Simulation summary

According to PBEsol, Cu3SbSe3 in Pnma has a lattice constant a of 7.946 Å, a lattice constant b of 10.508 Å and a lattice constant c of 6.708 Å. In the lab, it shows a = 7.981, b = 10.604, c = 6.834 Å (powder, X-ray diffraction, on the paper's own axes).